orthorhombic SnMoO₄ [No. 65], under biaxial strain of +1.5% in the (001) plane, other dimensions fixed by DFT (PBE) -> theoretical energy gap 0.0 eV
portlandite (CaH₂O₂) by PBEsol+D3(BJ) -> hole conductivity effective mass (directional harmonic mean) 1.224 m0
Ti2AgIn [P4mm], -1% uniaxial strain along [100] by DFT (LDA) -> lowest Γ-point phonon frequency excluding acoustic modes (imaginary reported as negative) 120.0 cm-1
monoclinic Ge₆SSe₃Te₂ [No. 6] by DFT (PBE) (remark: doubtful: it includes the strain energy of another functional's geometry) -> ΔHf -0.2 eV/atom
orthorhombic Ca₂MgV₂O₇ [No. 36] by DFT (r2SCAN) -> maximum site-projected spin moment 0.900 Bohr magnetons
trigonal Sn₃NbS₅Se₃ [No. 156] by rev-vdW-DF2 -> ΔHf -0.4 eV/atom
beta-Si₃N₄, starting from the P63/m structure by DFT (PBEsol) (remark: without LO-TO splitting) -> highest-frequency Γ mode without LO–TO splitting 1040 cm-1 [experiment: highest zone-centre phonon 1047 cm⁻¹ (Raman)]
orthorhombic SnGe₃O₈ [No. 65], -4.5% [001] uniaxial strain by WC -> average electron effective mass 0.22 m0
gamma-TiCu [No. 129], 6 GPa by DFT (PBE) -> lattice constant a 3.078 Å, c-axis lattice parameter 5.851 Å, crystallographic density Dx 6.676 g/cm³, mean NN distance 2.570 Å, min. Cu–1NN distance 2.532 Å, maximum first-shell bond length around copper 3.121 Å [experiment: TiCu (amorphous) at ambient pressure: density 6.25 g/cm³; TiCu (γ, tetragonal, P4/nmm) at ambient pressure: a = 3.13, c = 5.91 Å (X-ray powder diffraction)]
tetragonal HfSnO₄ [No. 115], fixed HfTiO₄ cell by DFT (PBEsol) -> hole conductivity effective mass (directional harmonic mean) 1.335 m0
Hf2ZrV2S10 [R3m] by DFT (PBEsol) -> maximum site-projected spin moment 1.608 Bohr magnetons
hexagonal MoSSe [No. 187] by DFT (r2SCAN) -> theoretical energy gap 0.7 eV [experiment: MoSSe (P3m1): optical gap 1.68 eV (film, 1 layer, photoluminescence)]